Computed values

crystal, symmetry, system, theory, remark, result, expt.
CsSbBr6, "R-3, rhombohedral", -, HISS, -, average volume per atom 37.9 Å³/atom, -
copper cadmium indium selenide (CuCd2InSe4), "Cm, monoclinic", -1% equibiaxial strain in (010), PBEsol, without LO-TO splitting, top zone-centre optical mode 205 1/cm, -
Mg4SSe3, R3m, -, PBEsol, -, lowest optical phonon frequency at Γ (imaginary shown as negative) 40.30 1/cm, -
barium strontium zirconium oxide (Ba5SrZrO8), "Immm, orthorhombic", -, rigid-ion Morse (force field), -, transverse acoustic velocity v_T in polycrystalline form 2.464 km s⁻¹; Debye temperature from elastic constants 298.1 K, -
intermetallic MgLa2, "I4/mmm, tetragonal", -, HSE06, doubtful: it includes the strain energy of another functional's geometry, ΔE_f -0.07 eV/atom, -
AlInS2Se, Cc, -, LDA, -, CBM effective mass 0.26 mₑ, -
Sb2S2Se, "R-3m, rhombohedral", -2.25% equibiaxial strain in (0001), HSE06+D3, -, computed bandgap energy 1.03 eV, "Sb2S2Se (alloy, Pnma): band gap = 1.42 eV (film, optical transmission)"
intermetallic V6Nb, "R-3, rhombohedral", keeping the Ta6Nb lattice, PBEsol, -, computed bandgap energy 0.00 eV, -
calcium actinium oxide (CaAc2O4), "I4/mmm, tetragonal", -, r²SCAN, -, ΔE_f -3.26 eV/atom, -
AgInTe2, P-4m2, -, M06-2X, -, computed lowest direct bandgap 3.113 eV, "AgInTe2 (I-42d): smallest direct gap = 1.12 eV (300 K, absorption)"
TeS, "P63mc, hexagonal", -, PBEsol, -, average volume per atom 38.5 Å³/atom, -
Sc2H2ClBr3, P3m1, -, HSE06+D3, -, computed bandgap energy 3.78 eV, -